Simulation summary

Calculations on monoclinic AgBiIP (Pm) (P = 1.5 GPa) with DFT (PBE) yield an electronic density of states near the Fermi level (within about 0.2 eV) of 0.261 states/eV per atom.
Calculations on orthorhombic Br2Cl3Rb5 (Immm) with TPSS yield a computed bandgap of 5.05 eV.
With DFT (PBE), we obtain for CdZnSeTe (R3m) (-1.2% biaxial strain in the (10-10) plane) a lowest zone-centre optic mode frequency (negative when imaginary) of 37.52 1/cm.
Calculations on CdZn3O4 (R3m) with MACE-MPA-0 (machine-learned potential) yield an elastic stiffness coefficient c44 of 25.05 GPa, a Voigt-Reuss-Hill Poisson ratio ν_VRH of 0.370, a longitudinal wave speed c_L in a polycrystal of 5.207 km/s, a polycrystalline transverse sound velocity of 2.368 km/s and a Θ_D (elastic) of 334.1 K.
With DFT (PBE), we obtain for orthorhombic HgMn2Sn (Pmmm) ((100)-plane biaxial strain: +4.5%, cell clamped out of plane) a net magnetization of 0.00 μB/atom.
With DFT (PBE), we obtain for cubic MnPd2Sb (Fm-3m) (in the MnCo2Sb lattice) a net magnetization of 0.95 μB/atom. When unstrained MnPd2Sb (L21) is measured, the saturation moment per atom is 1.1 μB (spontaneous magnetisation at 4.2 or 5 K).
Calculations on cubic perovskite CaSnO3 (Pm-3m) with rigid-ion Morse (force field) yield an atomic volume of 12.9 Å³ per atom. As measured, it has a volume of 10.97 Å³/atom (diffraction).
With PBE+D3(BJ), we obtain for rhombohedral zinc silicon nitride (ZnSiN2) (R3m) (P = 9 GPa) (remark: without LO-TO splitting) a highest-frequency Γ mode without LO–TO splitting of 1047 1/cm.
With DFT (r2SCAN), we obtain for hexagonal hafnium diboride (-3% uniaxial strain parallel to [0001]) an atomic volume of 9.7 Å³ per atom. Experiment gives unstrained HfB2 (P6/mmm) a volume of 9.90 Å³/atom (diffraction).
With DFT (PBEsol), we obtain for orthorhombic HfSi4Ti3 (Pmn21) ((001) biaxial strain, ε = -0.5%) a computed bandgap of 0.00 eV.
Calculations on In4Se3S (P3m1) with PBE0@PBE yield a computed bandgap of 1.84 eV.
Calculations on NbTa3Si4 (Pmmm) with DFT (PBE) yield an electronic density of states near the Fermi level (within about 0.2 eV) of 0.408 states/eV per atom.
With LAK, we obtain for common salt (NaCl) a formation enthalpy of -2.18 eV/atom. In experiments on it, the formation enthalpy is -411 kJ/mol (298 K, thermochemical table).
Calculations on rhombohedral CrN2Nb (R-3m) (P = 10 GPa) with DFT (PBE) yield a computed bandgap of 0.00 eV.
With DFT (r2SCAN), we obtain for orthorhombic CoLiO2Rb (Cccm) a net magnetization of 0.00 μB/atom.
With PBE+D3, we obtain for orthorhombic Cd2MgS4Zn (P2221) a formation enthalpy of -0.97 eV/atom.